With r²SCAN, we obtain for Ge2 Nb1 (space group Pnma) a magnetic moment of 0.00 μB per atom. Calculations on a Pd atom occupying an Ag lattice site in Ag1 Cd1 Li1 O4 Si1 (space group I-4) with the study of a defect (r²SCAN+rVV10, against HSE06's band edges) yield a defect's formation energy in mid-gap, under the growth that favours it of 2.14 eV. With r²SCANh, we obtain for RaZn7Sc16O32 (space group P-43m) a volume of 12.2 Å³ per atom. Calculations on Bi1 In1 S3 (space group Pm) with r²SCAN+rVV10 yield a shear modulus of 11 GPa and a Young's modulus of 30 GPa. With r²SCANh, we obtain for Ag1 Cd7 In1 Mg23 O32 (space group Cm) a volume of 12.8 Å³ per atom. Calculations on NiCu4Be4Tl (space group P4/nmm) with r²SCAN yield a volume of 11.8 Å³ per atom. With a learned potential, on slabs that it relaxed and DFT didn't, we obtain for S10 Sn1 Zn9 (space group C2) a mean surface energy of the equilibrium shape, from slabs that a learned potential relaxed and DFT didn't of 0.51 J/m², a share of the equilibrium shape on its main form of face, from slabs that a learned potential relaxed and DFT didn't of 54 %, a flatness of the equilibrium shape, from slabs that a learned potential relaxed and DFT didn't of 1.54, an elongation of the equilibrium shape, from slabs that a learned potential relaxed and DFT didn't of 1.01 and a sphericity of the equilibrium shape, from slabs that a learned potential relaxed and DFT didn't of 0.80. Calculations on Ta2WCu (space group P4/nmm) with r²SCAN yield a shear modulus of 68 GPa and a Young's modulus of 186 GPa. Calculations on Ga16 In7 La1 N24(11-1) surface (space group Pm) with r²SCAN yield a surface energy of 1.61 J/m². Calculations on Be3 Co1 Ti4(10-17) surface (space group R-3m) with r²SCAN yield a work function of 3.86 eV. Calculations on Sr21Zn41Si3P40 (space group P1) with LAK yield a computed band gap with spin-orbit coupling of 1.18 eV. With r²SCAN, we obtain for N19 Zr14 (space group C2/m) a bulk modulus of 189 GPa. With GGA-PBEsol, we obtain for K3Pr4CuPd24O32 (space group Imm2) a volume of 12.2 Å³ per atom. With r²SCAN, we obtain for N3 Sr1 Zr2(0001) surface (space group P63/mmc) a surface energy of 1.12 J/m². Calculations on Al1 C3 Li1 Si2 (space group Cmc21) with r²SCAN yield a magnetic moment of 0.00 μB per atom. With HSEsol, we obtain for Ge1 In18 S35 Sb6 (space group Pm) (remark: the magnetic order is undecided) a largest atomic moment of 0.32 μB and a magnetisation of 0.02 T. Calculations on Zr11N12 (space group R-3m) with r²SCAN yield a bulk modulus of 230 GPa. Calculations on Ca1 H6 N2 O6 P2 (space group P21/c) with r²SCAN+rVV10 yield a formation energy of -1.68 eV per atom. Calculations on Ga1 Mn5 N2 (space group Cmmm) with r²SCAN yield a largest atomic moment of 3.12 μB, a magnetisation of 0.00 T, a size of the spin polarisation at Fermi level of 0.00 % and a lead of parallel spins over the best other order of -116 meV per magnetic atom. Calculations on Ba3 N39 Na6 Zr26 (space group P3) with r²SCAN yield a shear modulus of 61 GPa and a Young's modulus of 159 GPa. With r²SCAN+U+rVV10, we obtain for Cu1 N2 O6(001) surface (space group P41212) an ionization energy of 8.23 eV. Calculations on Sr3Ga2O5Cl2 (space group I4/mmm) with HSE yield a magnetic moment of 0.00 μB per atom. Calculations on In1 Te1 (space group C2/m) with HSE06+D3 yield a volume of 33.0 Å³ per atom. When In1 Te1 (Fm-3m) is measured, the volume is 29.22 Å³/atom (diffraction). With r²SCAN+rVV10, we obtain for S1 Zn1 (space group Pnnm) a formation energy of -0.92 eV per atom. Experiment gives S1 Zn1 (sphalerite, F-43m) a formation enthalpy of -205.18 kJ/mol, or -1.0633 eV/atom (298 K).